Simulation summary

| compound | space group | system | functional | remark | result | lab value |
|---|---|---|---|---|---|---|
| L12 MgAg$_{3}$ | - | +1.5% biaxial strain in the (001) plane | WC | - | electronic DOS in a window of about ±0.2 eV centered on the Fermi energy 0.289 states/eV per atom; average Fermi velocity 12.14 10⁵ m/s | - |
| trigonal Lu$_{2}$O$_{2}$S | P$\bar{3}$m1 | - | HSE06@PBE | - | calculated direct gap E$_{g}$,dir 4.223 eV | optical gap = 4.48 eV (at an unstated temperature, by diffuse reflectance, on a powder) |
| hexagonal HfZrN$_{2}$ (hafnium zirconium nitride) | P$\bar{6}$m2 | +1% uniaxial strain along [1-100] | LAK | doubtful | average Fermi velocity 4.617 10⁵ m/s | - |
| BaCd2S3 | Cmmm | - | PBE+D3 | - | electronic DOS in a window of about ±0.2 eV centered on the Fermi energy 0.066 states/eV per atom | - |
| monoclinic MgCd$_{2}$HgS$_{4}$ (magnesium cadmium mercury sulfide) | Cm | on the lattice of MgCd2HgSe4 | PBEsol | - | mean NN distance 2.605 Å; average nearest-neighbor distance at the 4-coordinate S site 2.626 Å | - |
| orthorhombic NbRu$_{3}$O$_{8}$ (niobium ruthenium oxide) | Cmmm | - | GFN1-xTB (tight binding) | - | incompressibility 150 GPa | - |
| C11b HfPd$_{2}$ | - | - | WC | - | electronic DOS in a window of about ±0.2 eV centered on the Fermi energy 0.611 states/eV per atom; average Fermi velocity 4.136 10⁵ m/s | - |
| cubic WP$_{2}$ (tungsten phosphide) | Pa$\bar{3}$ | - | TPSS | doubtful: it includes the strain energy of another functional's geometry | formation energy from the elements 0.44 eV per atom | - |
| cubic intermetallic LaIn$_{3}$ | Pm$\bar{3}$m | - | MACE-MPA-0 (machine-learned potential) | - | lowest zone-center optical phonon frequency (negative if imaginary) 66.78 1/cm | - |
| rhombohedral intermetallic PtPdNi$_{4}$ | R$\bar{3}$m | - | PET-OMat-S (machine-learned potential) | - | formation energy from the elements 0.30 eV per atom | - |
| ordered In0.25Ga0.25Al0.5N | P-42m | shear strain of +6.75% between the [110] and [001] directions | r2SCAN+D3(BJ) | - | hole effective mass (harmonic mean over directions) 0.558 m_0; energy relative to the unstrained structure 23.73 meV per atom; tangential stress 9.614 GPa | - |
| tetragonal TiVO$_{4}$ (titanium vanadium oxide) | I$\bar{4}$m2 | at 8 GPa | PBEsol | - | electronic DOS in a window of about ±0.2 eV centered on the Fermi energy 0.463 states/eV per atom; DOS spin polarization near E$_{F}$ 83.92 %; largest local spin magnetic moment μ$_{spin}$ 0.635 μ_B | - |